Computed values

## NaP<sub>2</sub>S<sub>6</sub>Tb [P-1, triclinic]
r2SCAN, without spin-orbit coupling, over all directions results
electron effective mass: 1.14 m_e

## K2Ge2O5 [Cc]
DFT-HSE06 results
volume: 17.2 Å³/atom

## CdIn<sub>2</sub>Se<sub>4</sub> [I-42m, tetragonal]
DFT-r2SCAN results
volume: 29.1 Å³/atom

## AlGa<sub>2</sub>N<sub>3</sub> [Cmc2<sub>1</sub>, orthorhombic]
DFT-HSE06 results
volume: 11.0 Å³/atom

## Ir<sub>2</sub>S<sub>2</sub>Sc<sub>7</sub> (010) surface [Imm2, orthorhombic]
DFT-r2SCAN results
surface energy: 1.03 J/m2

## Ge<sub>5</sub>Mn<sub>12</sub> (01-12) surface [R32, rhombohedral]
RPBE results
adsorption energy of H by RPBE: -0.63 eV
adsorption energy of OH by RPBE: -0.86 eV
adsorption energy of H less that of OH by RPBE: 0.23 eV

## Hf<sub>2</sub>IrNZr [Cmcm, orthorhombic]
r2SCAN+rVV10 results
density: 13.27 g/cm³
energy above competing phases: 12 meV/atom
cohesive energy: 7.67 eV/atom
states at Fermi level: 0.42 per eV per atom

## Tl2CrO4 [Pnma]
r2SCAN+rVV10 results
volume: 17.2 Å³/atom
expt.: volume 17.91 Å³/atom (diffraction)

## epsilon-Al<sub>8</sub>Fe<sub>5</sub> (110) surface
DFT-r2SCAN results
adsorption energy of H by r2SCAN: -0.35 eV
adsorption energy of CH3 by r2SCAN: 0.68 eV
adsorption energy of H less that of CH3 by r2SCAN: -1.03 eV

## HfN<sub>5</sub>Zr<sub>5</sub> (010) surface [C2/m, monoclinic]
the study of adsorption in HSE06 (starting from r2SCAN's structures) results
adsorption energy of H by HSE06: -0.674 eV

## BiLaSe [P4/nmm, tetragonal], neutral missing La atom, La-rich limit
DFT-r2SCAN results
formation energy: 5.98 eV

## Cd<sub>2</sub>MgSe<sub>4</sub>Zn [I-4, tetragonal]
r2SCANh results
formation energy: -1.00 eV/atom

## Au<sub>4</sub>K<sub>3</sub> (130) surface [Cmcm, orthorhombic]
DFT-r2SCAN results
work function: 2.51 eV

## La<sub>2</sub>Mo<sub>2</sub>O<sub>9</sub> [P1, triclinic], F interstitial
r2SCAN, against HSE06's band edges results
defect's donor level, below the conduction-band bottom: 2.58 eV
defect's acceptor level, above the valence-band top: 1.57 eV
defect's deepest level, from the nearer band edge: 1.57 eV

## β-AuTi<sub>3</sub> (100) surface
DFT-r2SCAN results
work function: 3.78 eV

## BHf<sub>4</sub>N<sub>2</sub> [C2/m, monoclinic]
DFT-r2SCAN results
magnetic moment: 0.00 μB/atom